GdAlO3 perovskite in Pnma; PBE+D3 (remark: of the electrons alone, at long wavelengths); refraction index 2.13; birefringence magnitude 0.0324
spinel ZnGa2O4 in Fd-3m; PBE0 (remark: of the electrons alone, at long wavelengths); refraction index 1.91; birefringence magnitude 0.000 [experimental value: refractive index 1.91 (spectroscopic ellipsometry)]
cubic Sc2O3; revPBE (remark: of the electrons alone, at long wavelengths); refraction index 2.14; birefringence magnitude 0.000 [experimental value: refractive index 1.9943 (single crystal, at 589.3 nm, small-prism refractometry)]
chalcopyrite ZnSnP2 in I-42d, on the r2SCAN structure; HSE (remark: on the structure from r²SCAN, of the electrons alone, at long wavelengths); refraction index 3.12; birefringence magnitude 0.00844
BiSbTeSe2 in R3m; PBE+D3 (remark: of the electrons alone, at long wavelengths); refraction index 5.59; birefringence magnitude 0.889
Li2B4O7 in I4_1cd; HSE (remark: of the electrons alone, at long wavelengths); refraction index 1.55; birefringence magnitude 0.0518 [experimental value: refractive index 1.5968 (at 1100 nm, in the basal plane, 293 K), size of the birefringence 0.055 (at 1014 nm)]
orthorhombic CuGeO3 in Pmma; PBE0 (remark: of the electrons alone, at long wavelengths); refraction index 1.78; birefringence magnitude 0.197
K2Mo2O7 (potassium molybdenum oxide) in P-1; r²SCAN (remark: of the electrons alone, at long wavelengths); refraction index 1.77; birefringence magnitude 0.219
stibnite Sb2S3 in Pnma; revPBE (remark: it relaxed far from the starting structure; of the electrons alone, at long wavelengths); refraction index 2.65; birefringence magnitude 1.33 [experimental value: refractive index 4.49 (stibnite, single crystal, at 589 nm, smaller of two measured principal indices), size of the birefringence 0.22 (stibnite, single crystal, at 656 nm, difference of two measured principal indices)]
scheelite-type KIO4; PBE+D3 (remark: of the electrons alone, at long wavelengths); refraction index 1.67; birefringence magnitude 0.0395 [experimental value: refractive index 1.6205 (tetragonal, at 589 nm)]
spinel CdCr2Se4 in Fd-3m; PBE+D3 (remark: D3 may have made this false; of the electrons alone, at long wavelengths); refraction index 3.55; birefringence magnitude 0.000 [experimental value: refractive index 3.02 (spinel, 298 K)]
Ag2MoO4 in Fd-3m, on the r2SCAN structure; r2SCAN with independent particles and HSE06's gap, at long wavelengths; refraction index 2.19; birefringence magnitude 0.000